compound, symmetry, case, expt., functional, remark, highest zone-center phonon frequency [cm⁻¹]
Mg5Au, P4/mmm, -, -, DFT-LDA, without LO-TO splitting, 265
tetragonal Au2 Cu1 Y1, No. 123, -, -, PET-OMAD-S (machine-learned potential), without LO-TO splitting, 176
rhombohedral Ba2 Bi1 O6 Os1, No. 148, at a pressure of 6 GPa, -, GGA-PBEsol, not the ground state; without LO-TO splitting, 751
Ba2IrO4, I4/mmm, +2.4% shear strain between [100] and [001], -, PET-OMat-S (machine-learned potential), without LO-TO splitting, 526
cubic C8 Pb1 Si7, No. 216, -, -, r²SCAN, without LO-TO splitting, 827
tetragonal Ac1 Ga1 O4 Sr1, No. 107, -, -, GGA-PBEsol, without LO-TO splitting, 614
orthorhombic Sb1 Sr1, No. 71, -, -, PET-OMat-S (machine-learned potential), without LO-TO splitting, 164
Sc4N3, I4/mmm, -, -, GGA-PBEsol, without LO-TO splitting, 572
rhombohedral Hg1 Se2 Te3 Zn4, No. 160, -1.2% uniaxial strain parallel to [11-20], -, GGA-PBEsol, without LO-TO splitting, 216
RbRhTe2, R-3m, -, -, PET-MAD-S 1.6 (machine-learned potential), without LO-TO splitting, 198
trigonal Hf1 Te6 Ti2, No. 162, "(0001) plane strained biaxially by -3%, remaining dimensions unchanged", -, rVV10, without LO-TO splitting, 249
TaAlSeCl4, C2, on the lattice of TaGaSeCl4, -, r²SCAN, without LO-TO splitting, 354
Sr3MgN, Pm-3m, -, -, PET-MAD-S 1.6 (machine-learned potential), without LO-TO splitting, 202
PtTe, R-3m, +1.6% biaxial strain in the (0001) plane, "PtTe (R-3m): highest zone-centre phonon 185.1 cm⁻¹ (film, Raman)", HSE06+D3(BJ), without LO-TO splitting, 192
rhombohedral Ge1 O6 Y2 Zn1, No. 146, -, -, DFT-LDA, without LO-TO splitting, 681
rhombohedral Al2 Ga2 N5 Sc1, No. 160, -1% isotropic strain within the (0001) plane, -, PET-OMat-S (machine-learned potential), without LO-TO splitting, 766